Calculated properties

r2SCAN+rVV10 run on CuYSi2 (Cmcm, orthorhombic) finished: ρ = 5.19 g/cm³, ΔE vs. competing phases = 34 meV atom⁻¹, cohesive energy (E_coh) = 5.17 eV atom⁻¹, total density of states (TDOS) at E_F = 0.20 per eV per atom
r2SCAN, with independent particles run on Mo3N2 (P63/mmc) finished: film k at 365 nm = 2.70, film refractive index at 365 nm = 3.90
HSE06 run on ZrCaO2 (P63/mmc, hexagonal) finished: calculated VBM–CBM gap = 1.30 eV
r2SCAN with the gap of HSE06, with independent particles run on SnHfS3 (R-3, rhombohedral) finished: film k at 193 nm = 1.58, film refractive index at 193 nm = 1.93
r2SCAN+rVV10 run on AlCa2GeO6 (P21/c, monoclinic) finished: ΔE vs. competing phases = 103 meV atom⁻¹, total density of states (TDOS) at E_F = 0.36 per eV per atom
r2SCAN+rVV10 run on KB12N15 (P1, triclinic) finished: formation energy from the elements = -1.21 eV atom⁻¹
r2SCAN run on RuGd3O7 (Cmc21, orthorhombic) finished: atomic volume = 13.2 Å³/atom [observed: RuGd3O7 (Cmcm): volume = 13.11 Å³/atom (diffraction)]
r2SCAN run on Cr2MoNd3B12 (C2/m, monoclinic), (11-1) surface plane finished: work function = 3.47 eV
r2SCAN run on beta-magnesium molybdate (C2/m, monoclinic) finished: ρ = 3.81 g/cm³, ΔE vs. competing phases = -46 meV atom⁻¹, cohesive energy (E_coh) = 5.61 eV atom⁻¹
r2SCAN+U run on WV2O8 (P212121, orthorhombic) finished: modulus of rigidity = 40 GPa, Young's modulus E = 91 GPa
r2SCAN+U run on ScMoB2O6 (R-3, rhombohedral), temperature: 300 (remark: without scattering by spins) finished: largest eigenvalue of κ_lat (r2SCAN+U, phonon BTE, T = 300 K) = 24.62 W/(m·K), average lattice thermal conductivity of the isotopically pure crystal at 300 K (BTE, r2SCAN+U) = 23.69 W/(m·K), r2SCAN+U phonon thermal conductivity in the a direction at 300 K from Boltzmann transport theory = 24.62 W/(m·K), κ_lat,b (300 K, BTE, r²SCAN+U) = 24.62 W/(m·K), κ_ph ∥ c (300 K, BTE, r2SCAN with Hubbard U) = 19.07 W/(m·K)
r2SCAN run on GeSeS (I212121, orthorhombic) finished: compression modulus = 22 GPa
r2SCAN+rVV10 run on AuSbTe (C2/c) finished: ρ = 9.06 g/cm³, ΔE vs. competing phases = -35 meV atom⁻¹, cohesive energy (E_coh) = 3.12 eV atom⁻¹
r2SCAN run on Ta4Sr3KO12 (P4/mmm, tetragonal) finished: magnetization M = 0.00 μ_B/atom
r2SCAN run on Cd2MgS3 (Cmc21, orthorhombic) finished: atomic volume = 24.4 Å³/atom
r2SCAN run on In2Au3Lu (P-3m1, trigonal) finished: compression modulus = 98 GPa
HSE06 run on Rh3GaCo2S8 (R-3m, rhombohedral) finished: calculated VBM–CBM gap = 1.43 eV
r2SCAN+DMFT at 600 K with no U on the anions run on Ni5SiO8 (C2/m), double counting: following, bands: r2scan, kelvin: 600, wavelength: 633 (remark: as a metal, which may be false) finished: paramagnetic-phase gap from DMFT optics = 0.0 eV, R(633 nm) from DMFT = 20 %, optical absorption coefficient α at λ = 633 nm (DMFT) = 18.1 per μm, conductivity spectral weight from 0 to 0.5 eV in DMFT, normalised to its band-theory value = 12 %, DMFT solar absorptance of a flat metal surface = 79 %, daylight transmittance of a 10 nm film of the metal from dynamical mean-field theory = 69 %
r2SCAN+U run on WNi3Hg2O8 (P4332, cubic) finished: formation energy from the elements = -1.24 eV atom⁻¹
r2SCAN run on BP3O6N2 (P1) finished: formation energy from the elements = -1.87 eV atom⁻¹
PBEsol run on aluminium diboride (P6/mmm, hexagonal) finished: magnetization M = 0.00 μ_B/atom
perturbation theory (r2SCAN) run on ZnSb2 (P21/c), temperature: 600, bands: hse06, carriers: holes, doping: 19 finished: high-frequency dielectric constant used as input to AMSET = 13.9
r2SCAN+U run on Ni3Cd2TeO8 (P4332, cubic) finished: atomic volume = 12.1 Å³/atom
HSE06 run on In2BeS4 (Fd-3m, cubic) finished: magnetization M = 0.00 μ_B/atom
r2SCAN run on ordered Mg0.125Hg0.5Cd0.375 (I4/mmm, tetragonal) finished: rms electron velocity at the Fermi level = 13.03 10⁵ m/s
AMSET (on r2SCAN's bands) run on Cd2SeS (Pna21), wavelength: 405, thickness: 500, diameter: 20, bias: 1.2, gap: HSE06, bands: semilocal finished: electron mobility in the photodiode = 345.8 cm² V⁻¹ s⁻¹, hole mobility in the photodiode = 14.7 cm² V⁻¹ s⁻¹
r2SCAN, from the optical spectrum run on Hf7Ge2N10 (P-3m1, trigonal) finished: intraband plasma frequency = 5.34 eV
r2SCAN run on Nb4NiGe (I422), (332) surface, no spin finished: work function = 4.16 eV
r2SCAN run on Al3GaZn12Sb8Te10 (P1, triclinic), (301) surface plane (remark: may be polar) finished: E_surf = 0.50 J/m²
r2SCAN run on FeNiB2 (Amm2) finished: compression modulus = 262 GPa
r2SCAN, of the electrons alone, at long wavelengths run on TaMg3ON3 (R3m, rhombohedral) finished: birefringence δ = 0.148, refractive index (RI) = 2.673
r2SCAN run on monoclinic Cu2GeS3 (Cc) finished: formation energy from the elements = -0.41 eV atom⁻¹ [observed: formation enthalpy = -226 kJ/mol (298 K, EMF)]